DFT results

RbScGeBr5Cl (space group P1) by DFT (PBEsol) => theoretical band gap 2.76 eV
Zr2Ni2Sn (space group Cmmm), ε_biax = -0.75% in the (010) plane by r2SCAN meta-GGA => theoretical band gap 0.00 eV
BaAg2Se2 (space group P-3m1), at the lattice parameters of SrAg2Se2 by vdW-DF2 => theoretical band gap 0.57 eV
Sn3S5Te (space group P31m) by HSE06+D3(BJ) => theoretical band gap 1.64 eV
Zr2Ag3Ge (space group Pmm2), at the lattice parameters of Zr2Zn3Ge by DFT (PBEsol) => theoretical band gap 0.00 eV
AgBiS2 (space group P-4m2) by HSE06 hybrid DFT => theoretical band gap 0.52 eV [experiment: AgBiS2 (alloy, Fm-3m): band gap = 0.79 eV (photothermal deflection spectroscopy)]
Ni3N (space group P-6m2), at the lattice parameters of Mn3N by v2-sregTM => theoretical band gap 0.00 eV [experiment: unstrained Ni3N (P6322): band gap = 0 eV (metallic, no gap)]
Nb3Cu2 (space group I4/mmm), on the lattice of V3Cu2 by HSEsol => theoretical band gap 0.00 eV
NiAs-type MgSe by DFT-LDA => theoretical band gap 2.37 eV [experiment: MgSe (zinc blende, F-43m): band gap = 4.05 eV (300 K)]
Ag2PbZrS2Se2 (space group C2) by HSE06 hybrid DFT (remark: doubtful: it relaxed to a cell whose proportions differ from the given one's by over 8%) => theoretical band gap 1.71 eV
HfO2 (space group Pmn2_1), strained +2.25% in shear between [100] and [010] by TM => theoretical band gap 3.74 eV [experiment: unstrained HfO2 (P21/c): band gap = 5.9 eV]
RbTlTe (space group R3m) by PBE0 => theoretical band gap 2.56 eV
Ca2OBrI (space group C2/m) by HSE06 hybrid DFT => theoretical band gap 5.07 eV
TaTiN2 (space group P31m) by HISS => theoretical band gap 0.00 eV
hollandite TiO2 (space group I4/m) by DD-r2SCANH => theoretical band gap 4.77 eV [experiment: TiO2 (anatase, I41/amd): band gap = 3.2 eV (bulk value)]
CaPb2SnTe4 (space group P2/m), +2.4% uniaxial strain along [001], other dimensions held by DD-r2SCANH => theoretical band gap 0.94 eV
Ta10MoW (space group C2/m), ε_biax = -0.75% in the (001) plane by DFT (PBEsol) => theoretical band gap 0.00 eV
Mg2CoCu3 (space group R-3m) by DFT (PBEsol) => theoretical band gap 0.00 eV
KAuGe2 (space group P4/mmm) by HSE06 hybrid DFT => theoretical band gap 0.78 eV
MgVSn (space group P4/nmm), 4 GPa by r2SCAN meta-GGA => theoretical band gap 0.00 eV
γ-Si3N4 (space group Fd-3m), +0.8% uniaxial strain along [001] by DFT-LDA => theoretical band gap 3.28 eV [experiment: unstrained Si3N4 (γ, spinel, Fd-3m): band gap = 5.05 eV]
Hf4CO3 (space group P4/mmm) by HSE06 hybrid DFT => theoretical band gap 0.00 eV
CsRbK2Cd4As4 (space group C2/m), uniaxial [001] strain of +2.4%, laterally clamped by HSE06 hybrid DFT => theoretical band gap 0.37 eV
HfZrSe4 (space group C2/m) by HSE06 hybrid DFT => theoretical band gap 1.05 eV
YGaN2 (space group R3m) by r2SCAN+SOC => theoretical band gap 1.66 eV
Zr4Ta4CuAu3 (space group I4mm) by DFT (PBEsol) => theoretical band gap 0.00 eV
CaMgPH (space group P4/nmm) by HSE06 hybrid DFT => theoretical band gap 1.79 eV
In3GaTeSe2S (space group Cm) by DD-PBE0 => theoretical band gap 1.11 eV
VSn3 (space group I4/mmm) by r2SCAN meta-GGA => theoretical band gap 0.00 eV
BiSb3P4Se4 (space group P1) by vdW-DF-cx => theoretical band gap 0.72 eV
HfZrTiS6 (space group P3m1), uniaxial strain ε = +1.5% along [11-20] by HSE06+D3(BJ) => theoretical band gap 0.93 eV
SiPtO4 (space group I4_1md) by DFT (PBEsol) => theoretical band gap 1.13 eV